Calculations on a sheet of WS2 (P63/mmc) (1 layer) with PBE+D3(BJ) yield an electron affinity of 3.73 eV. Measurements on WS2 (R3m) find an electron affinity of 3.62 eV (film, 1 layer, inverse photoemission with UPS).
Calculations on the (010) face of Sc3In2N5 (Immm, no. 71) (9.1 Å film) with PBEsol yield an electron affinity of 3.18 eV.
With PBEsol, we obtain for the (010) face of MgCd3S2Se2 (Cm, no. 8) (4.2 Å film) an electron affinity of 3.74 eV.
Calculations on the (010) face of GeSnO4 (Cmmm, no. 65) (6.6 Å film) with PBEsol yield an electron affinity of 6.92 eV.
Calculations on the (100) surface of MgCd4S4Te (I-4m2) (4.3 Å film) with PBE yield an electron affinity of 3.68 eV.
Calculations on the (11-20) surface of YCoO3 (R-3c) (10.7 Å film) with PBEsol yield an electron affinity of 5.11 eV.
Calculations on a nanosheet of Cr2I2ClBr3 with r²SCAN (remark: doubtful) yield an electron affinity of 5.01 eV.
Calculations on a sheet of SnSb2Te4 with PBE+D3 yield an electron affinity of 3.90 eV.
Calculations on the (110) face of AlAs (6.0 Å film) with RPBE yield an electron affinity of 4.98 eV. Experiment gives AlAs (F-43m) an electron affinity of 3.5 eV (approximate value).
With PBE+D3(BJ), we obtain for a sheet of Bi4Sb2Te9 (C2/m) (1 layer) an electron affinity of 4.28 eV.
Calculations on the (11-20) face of w-BN (P6_3mc, no. 186) (3.8 Å film) with LDA yield an electron affinity of 4.44 eV. When BN (cubic, F-43m) is measured, the electron affinity is -0.3 eV.
Calculations on the (11-20) face of ZnZrO3 (R3c, no. 161) (5.3 Å film) with PBEsol yield an electron affinity of 3.68 eV.
Calculations on the (11-20) face of CdHgS2 (P3m1, no. 156) (4.2 Å film) with HSE06 yield an electron affinity of 3.60 eV.
With r²SCAN, we obtain for the (100) face of ferroelectric orthorhombic HfO2 (10.4 Å film) an electron affinity of 2.75 eV. In the lab, HfO2 (phase not stated) shows an electron affinity of 2.5 eV.
Calculations on the (110) face of 3C-SiC (10.8 Å film, hydrogen-capped) with PBEsol+D3(BJ) yield an electron affinity of 3.37 eV.
Calculations on a nanosheet of In2SeS (Cm, no. 8) (2 layers) with LDA (remark: doubtful) yield an electron affinity of 5.10 eV.
With r²SCAN, we obtain for the (0001) face of α-quartz SiO2 (14.7 Å film) an electron affinity of 4.59 eV. Experiment gives SiO2 (amorphous) an electron affinity of 0.9 eV (300 K, approximate).
Calculations on a sheet of In2TeSe with WC (remark: doubtful) yield an electron affinity of 4.34 eV.
Calculations on the (110) face of CsRbSnBr6 (F-43m, no. 216) (15.7 Å film) with PBE+D3(BJ) yield an electron affinity of 4.93 eV.
Calculations on the (100) face of Cd2ZnSe3 (I-4m2, no. 119) (8.5 Å film) with TPSS yield an electron affinity of 4.13 eV.
With r²SCAN, we obtain for a nanosheet of Pb2TeSe an electron affinity of 3.37 eV.
With rSCAN, we obtain for the (010) surface of SnSi2N4 (P21/m) (7.6 Å film) an electron affinity of 5.54 eV.
With HSE06@PBE, we obtain for a (110) film of GaP (about 10 Å thick) an electron affinity of 4.17 eV.
Calculations on a nanosheet of InGaSe2 (P-3m1, no. 164) (2 layers) with LDA yield an electron affinity of 4.77 eV.